{"formula": "Mg3ZnSe4", "sg": "P4/mmm", "xc": "MACE-MPA-0 (machine-learned potential)", "V/N [A^3/atom]": 20.5}
{"formula": "CdS", "sg": "P3m1", "xc": "r²SCAN", "cell length a [Å]": 4.162, "length of lattice vector c [Å]": 33.95, "crystallographic density Dx [g/cm³]": 4.712, "mean nearest-neighbour distance [Å]": 2.547, "minimum distance from S to its nearest neighbors [Å]": 2.546, "longest center-to-vertex distance in the S coordination polyhedron [Å]": 2.549, "measured": "CdS (P63mc): density 4.82 g/cm³ (300 K)"}
{"formula": "alpha-Ti", "sg": "P63/mmc", "xc": "GGA-PBE", "V/N [A^3/atom]": 17.4, "measured": "volume 17.66 Å³/atom (diffraction)"}
{"formula": "LiAg2Ga", "sg": "Fm-3m", "case": "on the lattice of LiAg2Al", "xc": "GGA-PBEsol", "density of electronic states g(E) within roughly 0.2 eV on either side of the Fermi level [states/eV per atom]": 0.266, "average electron speed at the Fermi level [10⁵ m/s]": 12.33}
{"formula": "CuI", "case": "2D form, -1.5% uniaxial strain in its plane, at right angles to a shortest lattice vector", "xc": "GGA-PBE", "valence band maximum below the vacuum level [eV]": 4.74}
{"formula": "chalcopyrite CdGeP2", "sg": "I-42d", "xc": "HSE06@PBE", "computed band-gap energy [eV]": 1.56, "measured": "band gap 1.8 eV"}
{"formula": "NaSbSeTe", "case": "sheet, +1.2% uniaxial strain along a shortest lattice vector", "xc": "GGA-PBEsol", "remark": "doubtful", "orientationally averaged effective hole mass (harmonic average) [m0]": 0.125}
{"formula": "CuW", "sg": "Pm-3m", "xc": "GGA-PBEsol", "ΔHf [eV atom⁻¹]": 0.61}